DFT results

| Crystal | Space group | System | Functional | Remark | Result | lab value |
|---|---|---|---|---|---|---|
| Pb8SSe7 | Amm2 | +2% uniaxial strain along [100] | rev-vdW-DF2 | doubtful | energy difference ΔE with respect to the unstrained lattice 4.165 meV atom⁻¹ | - |
| Al3As2Sb | P3m1 | - | SevenNet-l3i5 (machine-learned potential) | - | lowest optical phonon frequency at Γ (imaginary shown as negative) 36.68 cm^-1 | - |
| scandium nickel antimonide ScNiSb | F-43m | on the lattice of HoNiSb | PBEsol | - | calculated E_g 0.24 eV | unstrained ScNiSb (F-43m): band gap = 0.38 eV (Arrhenius fit of resistivity) |
| sodium lithium nickel oxide NaLiNi2O4 | C2/m | - | PET-OMat-S (machine-learned potential) | - | VRH shear modulus G 65.65 GPa; Young's modulus E in the Hill approximation 163.1 GPa | - |
| Mg10GeBi | C2 | - | r²SCAN+D3(BJ) | - | DOS near E_F (about ±0.4 eV) 0.417 states/eV per atom | - |
| lead zirconate titanate 50/50 | Pmm2 | +1% biaxial strain in the (010) plane | SevenNet-0 (machine-learned potential) | - | energy difference ΔE with respect to the unstrained lattice 1.153 meV atom⁻¹; half-trace of the in-plane stress tensor (compression negative) 1.241 GPa | - |
| lanthanum gold oxide LaAuO2 | P-6m2 | - | SevenNet-0 (machine-learned potential) | doubtful: it relaxed to a cell whose proportions differ from the given one's by over 8%; without LO-TO splitting | highest optical phonon frequency at Γ 321 cm^-1 | - |
| lanthanum ruthenium indium silicide La2Ru6InSi3 | Pmm2 | -3% uniaxial strain along [001] | MACE-MPA-0 (machine-learned potential) | doubtful: it relaxed to a cell whose proportions differ from the given one's by over 8% | energy difference ΔE with respect to the unstrained lattice 1.209 meV atom⁻¹; σ (uniaxial, tension positive) -0.502 GPa | - |
| copper indium iodide CuInI4 | P2/m | - | PBE+D3(BJ) | - | atomic volume 32.4 A^3/atom | - |
| La-Fe-Rh-Zn compound La2FeRh2Zn | Pnma | - | PBE | - | atomic volume 20.6 A^3/atom | - |
| Ta2IrCo5 | Amm2 | -2.4% biaxial strain in the (010) plane | MACE-MPA-0 (machine-learned potential) | - | energy difference ΔE with respect to the unstrained lattice 18.31 meV atom⁻¹; half-trace of the in-plane stress tensor (compression negative) -9.400 GPa | - |
| GeSi5 | I-4m2 | -0.5% biaxial strain in the (110) plane | PET-MAD-S 1.6 (machine-learned potential) | without LO-TO splitting | highest optical phonon frequency at Γ 501 cm^-1 | - |
| GeSiN2O | Cm | -0.75% biaxial strain in the (100) plane | HSE06 | - | calculated E_g (direct) 5.679 eV | - |
| YAl4N5 | Immm | - | PBE | - | D_calc 4.469 g/cc; nearest-neighbor distance averaged over all atoms 2.045 angstrom; length of lattice vector a 2.973 angstrom; cell length b 4.437 angstrom; c lattice constant 15.04 angstrom; average Al-site bond length (6 nearest neighbors) 2.121 angstrom | - |
| wurtzite magnesium telluride | - | -1.2% biaxial strain in the (0001) plane | PBEsol | - | calculated E_g 2.39 eV | unstrained MgTe (β, wurtzite, P63mc): band gap = 3.49 eV (direct) |
| Pd6GeSi2 | P-6 | at 6 GPa | r2SCAN | - | DOS near E_F (about ±0.2 eV) 0.214 states/eV per atom | - |